According to PBE+D3, a two-dimensional crystal of BiSbTe₃ [C2/m, No. 12] (1 layer) has a conduction band minimum below the vacuum level of 4.28 eV.
At the vdW-DF-cx level, a sheet of Ge4TeSe3 shows a conduction band minimum below the vacuum level of 3.51 eV.
At the r²SCAN level, the (010) surface of BaSeS [Cc] (4.9 Å film) shows a conduction band minimum below the vacuum level of 3.48 eV.
According to r²SCAN, YPaO₄ (1 1 0) [I4₁/amd, No. 141] (3.8 Å film) has a conduction band minimum below the vacuum level of 2.17 eV.
According to PBEsol, the (100) surface of HfTiO4 [P-421m] (4.8 Å film) has a conduction band minimum below the vacuum level of 4.33 eV.
At the PBEsol level, TiWO₅ (1 0 0) [Pmn2₁, No. 31] (7.6 Å film) shows a conduction band minimum below the vacuum level of 4.95 eV.
According to HSE06, a two-dimensional crystal of platinum disulfide [P3̄m1, No. 164] (3 layers) has a conduction band minimum below the vacuum level of 4.76 eV.
At the rev-vdW-DF2 level, a two-dimensional crystal of ordered GeSe₀.₅Te₀.₅ [Pmc2₁, No. 26] (1 layer) shows a conduction band minimum below the vacuum level of 3.69 eV.
At the PBEsol level, the (11-20) surface of rhombohedral CsGeCl3 [R3m] (3.9 Å film) shows a conduction band minimum below the vacuum level of 2.30 eV.
As measured, the (100) surface of Ga2O3 (C2/m) has an electron affinity of 4 eV (single crystal, (100) face, photoemission spectroscopy). According to PBE, β-gallium oxide (1 0 0) (12.1 Å film) has a conduction band minimum below the vacuum level of 4.99 eV.
At the rev-vdW-DF2 level, a two-dimensional crystal of arsenic [Cmce, No. 64] (1 layer) shows a conduction band minimum below the vacuum level of 4.08 eV.
At the PBEsol level, a film, in (101̄1) orientation, of BaCd₂Sb₂ (about 7 Å thick (on the ordered crystal's own axes), with Ca for the outermost Ba) shows a conduction band minimum below the vacuum level of 3.81 eV.
Experiment gives the (110) surface of ZnSe (F-43m) an electron affinity of 4.12 eV ((110) face, photoemission ionisation energy minus band gap). At the PBEsol level, sphalerite zinc selenide (1 1 0) (11.9 Å film) shows a conduction band minimum below the vacuum level of 3.96 eV.
At the r²SCAN level, a two-dimensional crystal of PtP₂SnSe₆ [C2, No. 5] (1 layer) shows a conduction band minimum below the vacuum level of 4.48 eV.
At the PBE level, a two-dimensional crystal of zirconium disulfide shows a conduction band minimum below the vacuum level of 5.26 eV.
According to r²SCAN, magnesium sulfide (101̄0) [P6₃mc, No. 186] (7.0 Å film) has a conduction band minimum below the vacuum level of 3.60 eV.
In the lab, AgCl (Fm-3m) shows an electron affinity of 3 eV. According to HSE03, rock salt silver chloride (0 0 1) [Fm3̄m, No. 225] (8.2 Å film) has a conduction band minimum below the vacuum level of 3.82 eV.
At the HSE06@PBE level, a film, in (0001) orientation, of silicon nitride (about 7 Å thick, with P for the outermost N) shows a conduction band minimum below the vacuum level of 3.93 eV.
In the lab, SiO2 (amorphous) shows an electron affinity of 0.9 eV (300 K, approximate). According to HSE06@PBE, the (1 0 1) face of stishovite (silica) (9.0 Å film) has a conduction band minimum below the vacuum level of 2.64 eV.
At the r²SCAN+D3(BJ) level, beta-silver telluride (0 0 1) (3.9 Å film) shows a conduction band minimum below the vacuum level of 3.98 eV.
According to HSE06@PBE, Ge₂SiN₄ (0 1 0) [P2₁/m, No. 11] (4.5 Å film) has a conduction band minimum below the vacuum level of 5.08 eV.
At the PBEsol level, a sheet of SnPtS4 [C2/m] (2 layers) shows a conduction band minimum below the vacuum level of 5.15 eV.
According to PBE, the (001) surface of CsBSe3 [P21/c] (6.1 Å film) has a conduction band minimum below the vacuum level of 2.94 eV.
According to PBE, zinc germanium nitride (112̄0) [R3m, No. 160] (8.1 Å film) has a conduction band minimum below the vacuum level of 5.12 eV.
According to PBEsol, GeSi₅ (0 1 0) [Imm2, No. 44] (17.4 Å film, hydrogen-capped) has a conduction band minimum below the vacuum level of 3.81 eV.
According to PBE, the (010) surface of AlBN2 [Pmc21] (10.1 Å film) has a conduction band minimum below the vacuum level of 3.10 eV.
At the r²SCAN level, ordered In₀.₄Ga₀.₄Al₀.₂P (0 1 0) [Cm, No. 8] (4.0 Å film) shows a conduction band minimum below the vacuum level of 3.58 eV.
According to PBEsol, hafnium oxysulfide (0 0 1) [P2₁3, No. 198] (8.4 Å film) has a conduction band minimum below the vacuum level of 3.00 eV.
According to RPBE+D3, a sheet of In4Se3S [Pmn21] (1 layer) (remark: doubtful) has a conduction band minimum below the vacuum level of 4.09 eV.
At the revPBE+D3(BJ) level, the (010) surface of Ga2AlP2As [Cm] (3.9 Å film) shows a conduction band minimum below the vacuum level of 3.42 eV.
According to HSE06@PBE, the (110) surface of GeSiO4 [C2221] (15.2 Å film) has a conduction band minimum below the vacuum level of 3.62 eV.
At the HSE06@PBE level, a two-dimensional crystal of Hf₂ZrS₆ [R3̄, No. 148] (1 layer) shows a conduction band minimum below the vacuum level of 4.78 eV.